DFT results

Compound; Space group; Method; Remark; Result; experiment
alpha-quartz GeO₂; -; HSE06+D3; -; computed least direct gap 5.63 eV; band gap = 6.6 eV (hexagonal, quartz type)
Tl₂Te; C2/c, monoclinic; HSE06, corrected for spin-orbit coupling; -; computed least direct gap 0.78 eV; -
pyrite-type SiP₂; Pa-3, cubic; LAK; -; formation energy -0.04 eV/atom; -
hambergite (Be₂(BO₃)(OH)); -; r2SCAN; -; "lattice constant a 4.426 Å; lattice constant b 9.762 Å; lattice constant c 12.139 Å"; a = 4.434, b = 9.754, c = 12.231 Å (diffraction, on the paper's own axes)
NaYbP₂S₆; P-1, triclinic; PBE; -; formation energy -0.80 eV/atom; -
perovskite YTiO3; Pnma; HSE06; -; spin moment of Ti 0.67 μB; ordered moment = 0.77 μB (powder, for Ti, low temperature, neutron diffraction)
tetragonal KO₂; I4/mmm, tetragonal; SCAN; -; magnetic moment 0.33 μB/atom; -
kesterite-type Cu₂ZnGeS₄; -; r2SCAN; -; formation energy -0.57 eV/atom; -
Hf2Au; I4/mmm; MACE-MPA-0 (a learned potential that was trained on PBE), at its own relaxed structure and not DFT's; -; formation energy -0.43 eV/atom; -
vacancy-ordered double perovskite Cs₂TeBr₆; Fm-3m, cubic; PBEsol; -; lattice constant a 10.882 Å; a = 10.916 Å (single crystal, 293 K, single-crystal X-ray diffraction)
spinel HgCr₂Se₄; -; PBE+D3; D3 may have made this false; volume 22.0 Å³/atom; -
alpha-SrSiO₃; C2/c, monoclinic; SCAN; -; formation energy -3.28 eV/atom; formation enthalpy = -1633.9 kJ/mol, or -3.3868 eV/atom (298 K)